DFT results

Mo3SnS4Se4 in Pmm2, -1.5% biaxial strain in the (010) plane / GFN1-xTB (tight binding) (remark: doubtful: it relaxed to a cell whose proportions differ from the given one's by over 8%) / DOS within ~0.4 eV of EF 0.280 states/eV per atom / strain energy Es 4.384 meV per atom / ⟨σ∥⟩ (tension positive) -2.481 GPa
GeHf2O6 in C222 / MACE-MPA-0+D3(BJ) (machine-learned potential) / softest optical mode frequency at q = 0 (negative if unstable) -78.16 cm⁻¹
orthorhombic Sn2GeSiO8 in Cmm2, orthorhombic / HSEsol / calculated lowest direct bandgap 3.218 eV
filled skutterudite BaFe4Sb12 / PBEsol / DOS within ~0.4 eV of EF 0.529 states/eV per atom / spin polarization near the Fermi level -54.63 % / largest local spin magnetic moment μ_spin 0.505 Bohr magnetons
Ge2Si in Imma, +1.5% shear strain between [001] and [100] / Tersoff (force field) / strain energy Es 1.040 meV per atom / shear stress σs 1.022 GPa
trigonal In2AlP2As in P3m1, trigonal / r²SCAN / softest optical mode frequency at q = 0 (negative if unstable) 47.72 cm⁻¹
monoclinic CaCdBr4 in C2/m, monoclinic / PBEsol+D3 / me* 0.33 m_e
tetragonal copper gallium selenide in I41/amd, tetragonal / PBEsol / atomic volume 17.8 Å³/atom; vs measured: CuGaSe2 (I-42d): volume 21.76 Å³/atom (293 K, diffraction)
tetragonal FeCoPt2 in P4/mmm, tetragonal / optB88-vdW / net magnetization 1.34 μ_B/atom
monoclinic PbCdSe2 in Cm, monoclinic / PET-OMAD-S (machine-learned potential) / softest optical mode frequency at q = 0 (negative if unstable) 37.97 cm⁻¹
cubic ordered In0.75Ga0.25P in P-43m, cubic, -2.4% uniaxial strain along [110] / r²SCAN+D3(BJ) / calculated lowest direct bandgap 1.217 eV; vs measured: In0.75Ga0.25P (P63mc): band gap 1.6 eV (nanostructure, 10 K, photoluminescence assigned to band-to-band emission)
tetragonal nickel(II) selenide in P42/mmc, tetragonal, -1.5% uniaxial strain along [001] / r²SCAN (remark: without LO-TO splitting) / highest-frequency Γ mode without LO–TO splitting 314 cm⁻¹